orthorhombic CrSCl (space group Pmmn) | vdW-DF2 | calculated widest band gap in the vicinity of the Fermi level 0.417 eV | calculated electronic gap between occupied and empty levels 0.417 eV
cubic PbRhZrLi (space group F-43m), Sn-for-Pb substitution (Sn_Pb), substitution level 1/8 | DFT (PBEsol) | calculated widest band gap in the vicinity of the Fermi level 1.248 eV | calculated electronic gap between occupied and empty levels 1.248 eV
monoclinic Ta2ScLuO8 (space group C2), neutral vacancy on the O sublattice (V_O) (site 1 of 4), periodic cell with 24 atoms | r2SCAN meta-GGA | calculated widest band gap in the vicinity of the Fermi level 2.551 eV | calculated electronic gap between occupied and empty levels 1.419 eV
monoclinic ZnCuP2O7 (space group C2), N-for-O substitution (N_O) (site 1 of 4), substitution level 1/28 | DFT (PBEsol) (remark: doubtful: the moment doesn't fit the electron count, so bands are partly filled on this k-mesh) | calculated widest band gap in the vicinity of the Fermi level 2.689 eV | calculated electronic gap between occupied and empty levels 0.000 eV
arsenopyrite-type IrN2, Cl-for-N substitution (Cl_N) (site 2 of 2), substitution level 1/32 | DD-RSH-CAM | calculated widest band gap in the vicinity of the Fermi level 0.468 eV | calculated electronic gap between occupied and empty levels 0.468 eV
tetragonal ZnCd6MgS8 (space group P-42m), neutral antisite Mg on the Cd sublattice (Mg_Cd) (site 1 of 3), periodic cell with 32 atoms | DD-RSH-CAM | calculated widest band gap in the vicinity of the Fermi level 3.025 eV | calculated electronic gap between occupied and empty levels 3.025 eV
trigonal SiC (space group P3m1), B-for-C substitution (B_C) (site 5 of 5), substitution level 1/20 | HSE06 hybrid DFT | calculated widest band gap in the vicinity of the Fermi level 1.632 eV | calculated electronic gap between occupied and empty levels 0.000 eV; vs measured: undoped SiC (4H polytype, P63mc): band gap 3.26 eV
zinc-blende HgSe (space group F-43m), Zn substituting for Hg, 1 in 16 | PBE0 (remark: doubtful: the k-mesh, or the interpolation on it, may be too coarse) | calculated widest band gap in the vicinity of the Fermi level 0.404 eV | calculated electronic gap between occupied and empty levels 0.404 eV; vs measured: undoped HgSe (F-43m): band gap 0.0 eV (zero-gap material)
rhombohedral GeBi2Te4 (space group R-3m), Ca-for-Bi substitution (Ca_Bi), x_Ca = 12.5% | HSE06 hybrid DFT | calculated widest band gap in the vicinity of the Fermi level 1.106 eV | calculated electronic gap between occupied and empty levels 0.000 eV; vs measured: undoped GeBi2Te4 (R-3m): band gap 0.23 eV
monoclinic AlGaSc2N4 (space group P2/m) | HSE06 hybrid DFT | calculated widest band gap in the vicinity of the Fermi level 2.295 eV | calculated electronic gap between occupied and empty levels 2.295 eV
Ga2Se2Te (space group I41md), Na substituting for Ga, 1 in 12 | HSE06 hybrid DFT | calculated widest band gap in the vicinity of the Fermi level 1.501 eV | calculated electronic gap between occupied and empty levels 1.501 eV
cubic Rb3OI (space group Pm-3m), S-for-I substitution (S_I), substitution level 1/8 | DD-RSH-CAM (remark: doubtful: the k-mesh, or the interpolation on it, may be too coarse) | calculated widest band gap in the vicinity of the Fermi level 2.232 eV
monoclinic NbAlSc2O7 (space group Cm) | HSE06 hybrid DFT | calculated widest band gap in the vicinity of the Fermi level 5.885 eV | calculated electronic gap between occupied and empty levels 5.885 eV
tetragonal WCaO4 (space group I4_1/a), Au-for-W substitution (Au_W), substitution level 1/8 | SOGGA | calculated widest band gap in the vicinity of the Fermi level 1.310 eV | calculated electronic gap between occupied and empty levels 0.317 eV
chalcopyrite SnZnAs2 (space group I-42d), Au-for-Zn substitution (Au_Zn), substitution level 1/8 | HSE06 hybrid DFT | calculated widest band gap in the vicinity of the Fermi level 0.253 eV | calculated electronic gap between occupied and empty levels 0.000 eV; vs measured: undoped SnZnAs2 (I-42d): band gap 0.73 eV
tetragonal Ge3Si2 (space group I-4m2), neutral antisite Ge on the Si sublattice (Ge_Si) (site 1 of 2), periodic cell with 30 atoms | DSH | calculated widest band gap in the vicinity of the Fermi level 0.911 eV | calculated electronic gap between occupied and empty levels 0.911 eV; vs measured: Si0.4Ge0.6 (alloy, amorphous): optical gap 1.41 eV (film, hydrogenated alloy)